- CaGe2S3 (I4/mmm): HSE06 density 3.701 g/cm^3, average nearest-neighbor distance ⟨dNN⟩ 2.658 Å, length of lattice vector a 3.893 Å, c-axis length 16.67 Å, mean bond length between the Ge site and its 6 nearest neighbours 2.746 Å
- NbCo2Si (Fm-3m): vdW-DF2 mean atomic volume 13 Å³/atom
- elemental phosphorus (R3̄m, #166), uniaxial strain ε = -1.2% along [0001]: LDA elastic strain energy 0.304 meV per atom, longitudinal stress in uniaxial tension (+) or compression (−) -0.379 GPa
- V2Ti3Si4 (P21/c), +1.5% biaxial strain in the (001) plane, other dimensions held: PET-OMat-S (machine-learned potential) elastic strain energy 7.216 meV per atom, average in-plane normal stress (+ tensile, − compressive) 5.138 GPa
- alpha-tungstia (P4/ncc, #130), uniaxial strain ε = +0.75% along [001]: HSE06 computed E_gap 2.2 eV [experiment: unstrained WO3 (P21/c): band gap = 2.7 eV]
- hexagonal delafossite ScCuO₂, uniaxial strain ε = +1.5% along [0001]: PBEsol elastic strain energy 2.648 meV per atom, longitudinal stress in uniaxial tension (+) or compression (−) 4.633 GPa
- Al₄B₂N₂As₃P (P1, #1): HSE06 length of lattice vector a 5.949 Å, b-axis lattice constant 6.041 Å, c-axis length 6.041 Å, density 3.872 g/cm^3, average nearest-neighbor distance ⟨dNN⟩ 1.869 Å, minimum first-shell distance around B 1.539 Å
- NaLaTl₂I₆ (R3, #146): HSE06 computed lowest direct bandgap 4.163 eV, harmonic average of the effective mass of holes over crystal directions 1.682 m_e
- Hg₃Zn₄Te₇ (Cm, #8): PBEsol elastic Debye temperature θD 178.6 K
- yttrium(III) phosphate (P6₂22, #180): HSE06 mean atomic volume 20 Å³/atom [experiment: YPO4 (I41/amd): volume = 11.87 Å³/atom (diffraction)]
- 36H-carborundum, (0001) biaxial strain, ε = -2.25%: HSE06 mean atomic volume 10 Å³/atom [experiment: unstrained SiC (P3m1): volume = 10.33 Å³/atom (diffraction)]
- PtIrCu₂Al₆ (P3m1, #156): GAM formation energy -0.2 eV atom⁻¹